orthorhombic Sr2(VO)3(SeO3)5 in Pnma by r2SCANh => theoretical least direct gap 3.26 eV
yttrium gallium garnet (Y3Ga5O12) by PBE+D3 => isotropic shear modulus 82.2 GPa, isotropic Young's modulus 211 GPa, isotropic Poisson's ratio 0.282, elastic constant C11 263 GPa, elastic constant C12 110 GPa, elastic constant C13 110 GPa [experimental value: shear modulus = 92 GPa (garnet, single crystal, average from measured elastic constants, Brillouin scattering), Young's modulus = 235 GPa (garnet, single crystal, average from measured elastic constants, Brillouin scattering), Poisson's ratio = 0.28 (garnet, single crystal, average from measured elastic constants, Brillouin scattering), C11 = 290 GPa (garnet), C12 = 117 GPa (garnet)]
hexagonal Ti5Si3 by PET-OMATPES (a learned potential that was trained on r2SCAN), at its own relaxed structure and not DFT's => volume 15.3 Å³ per atom [experimental value: volume = 15.57 Å³/atom (diffraction)]
AlAs by r2SCAN+rVV10 => elastic constant C33 118 GPa, elastic constant C44 58.2 GPa, elastic constant C66 58.2 GPa [experimental value: C44 = 57.2 GPa (zinc blende, 300 K)]
rutile NiF2 in P42/mnm by OFR2 => volume 10.9 Å³ per atom [experimental value: volume = 11.11 Å³/atom (diffraction)]
monoclinic Tl2BiP2S7 in C2/c by OFR2 => volume 25.6 Å³ per atom [experimental value: volume = 25.30 Å³/atom (175 K, diffraction)]
tetragonal Heusler Rh2FeSn by vdW-DF2 => energy of formation -0.15 eV per atom
V2CAs MAX phase by DFT-PBE => lattice constant a 3.107 Å, lattice constant c 11.404 Å [experimental value: a = 3.11, c = 11.3 Å (MAX phase)]
hexagonal W5B21 in P6_3/m, with r2SCAN cell and atomic positions by RPA => bulk modulus 289 GPa
monoclinic Ba2V4Te3O18 in C2/c, with r2SCAN cell and atomic positions by r2SCAN with independent particles and HSE06's gap, where absorption reaches 1 per μm => theoretical optical gap 4.25 eV
cubic Si3N4, with r2SCAN cell and atomic positions by PBEsol-1/2 => theoretical band gap 5.52 eV [experimental value: band gap = 5.05 eV (γ, spinel)]
orthorhombic CsDyCdSe3 in Cmcm by HSEsol (remark: 4f levels left out) => theoretical band gap 3.04 eV [experimental value: band gap = 2.57 eV (single crystal, (010) face)]
rhombohedral Sb2Te3 in R-3m by DFT-HSE06 (remark: the highest polar mode's) => TO phonon at Γ 165 cm⁻¹
ZnAs in Pbca by DFT-HSE06 => energy of formation -0.21 eV per atom
Cu by revPBE => elastic constant C33 163 GPa, elastic constant C44 74.4 GPa, elastic constant C66 74.4 GPa [experimental value: C44 = 75.4 GPa (single crystal, 298 K, adiabatic), C66 = 75.2 GPa (single crystal)]
triclinic K2Mo2O7 in P-1 by r2SCAN+D4 => energy of formation -2.27 eV per atom
trigonal Zn3In2S6 in P3m1 by r2SCAN0 => theoretical least direct gap 1.63 eV [experimental value: band gap = 2.8 eV (optical absorption)]
defect chalcopyrite HgGa2Se4 in I-4 by DFT-PBEsol => volume 25.3 Å³ per atom
D03 Fe3Ga in Fm-3m by revPBE+D3 => net moment 1.50 μB per atom
chalcopyrite AgGaSe2 in I-42d by SCAN => energy of formation -0.47 eV per atom [experimental value: formation enthalpy = -239.4 kJ/mol (298 K, EMF)]
Tl2TeBr6 in P4/mnc by r2SCAN+D4 => energy of formation -0.71 eV per atom
wurtzite ZnO in P63mc by optB86b-vdW => lattice constant a 3.251 Å, lattice constant c 5.254 Å [experimental value: a = 3.249, c = 5.206 Å]
Hf2SnC MAX phase in P63/mmc by optB86b-vdW => bulk modulus 147 GPa [experimental value: bulk modulus = 169 GPa (MAX phase)]
MgFe2O4 in Imma by vdW-DF3-opt2 => energy of formation -1.88 eV per atom [experimental value: MgFe2O4 (alloy, Fd-3m): formation enthalpy = -1441 kJ/mol (298.15 K, assessed experimental thermochemistry)]